First-principles data

Q: What does rVV10 give for Ge2Sc2Te5 [No. 164] (+2.4% (0001) biaxial strain)?
A: The volume is 31 Å³/atom.

Q: What does LDA (VWN) give for fluorite-type CoSi2 [No. 225] (at 5 GPa)?
A: The density of states within about 0.2 eV of the Fermi level is 0.329 states/eV per atom and the mean Fermi velocity is 7.689 10⁵ m/s.

Task: estimate the rVV10 result for Ga2Al4N3Sb3 [No. 156] (at 0.5 GPa).
Answer: volume 18 Å³/atom

Q: What does GGA-PBEsol give for Li3Au intermetallic [No. 225] (remark: doubtful)?
A: The volume is 15 Å³/atom.
Experimentally, it has a volume of 15.64 Å³/atom (diffraction).

Q: What does r2SCAN+D3(BJ) give for WNb2ReS8 (tungsten niobium rhenium sulfide) [No. 25] (-3% (001) biaxial strain)?
A: The volume is 17 Å³/atom.

Task: estimate the GGA-PBEsol result for SrTiSi2 [Pmc21] (at 8 GPa).
Answer: volume 19 Å³/atom

Task: estimate the r²SCAN result for GaSb-I.
Answer: Poisson's ratio (Hill average) 0.245, Vickers hardness (empirical estimate) 4.810 GPa, longitudinal speed of sound in a polycrystal 4.137 km/s, transverse speed of sound in a polycrystal 2.404 km/s and elastic Debye temperature 258.9 K
In the lab, it shows a Poisson's ratio of 0.3 (sphalerite), a Knoop hardness of 4.5 GPa, a longitudinal speed of sound of 4.3 km/s, a transverse speed of sound of 2.52 km/s and a Debye temperature of 269 K (zincblende, calorimetric, low-temperature limit).

Task: estimate the GGA-PBE result for AgCuAl2 [P2/m] (+1.2% biaxial strain in the (001) plane).
Answer: density of states at the Fermi level 0.320 states/eV per atom, mean Fermi velocity 9.030 10⁵ m/s, energy relative to the unstrained cell 1.814 meV/atom and mean in-plane stress, positive in tension 1.277 GPa

Task: estimate the PET-OMat-S (machine-learned potential) result for ordered Na0.6Li0.4Cl [No. 12].
Answer: energy of formation -1.9 eV/atom

Q: What does PET-OMat-S (machine-learned potential) give for RuNi3Si8 (ruthenium nickel silicide) [No. 65] (remark: without LO-TO splitting)?
A: The top optical phonon is 403 cm-1.

Task: estimate the r2SCAN+rVV10 result for CePdSn intermetallic [No. 216].
Answer: energy of formation -0.8 eV/atom

Q: What does HSE give for Li2MnNb3O8 (lithium manganese niobium oxide) [No. 160]?
A: The net moment is 0.1 μB/atom.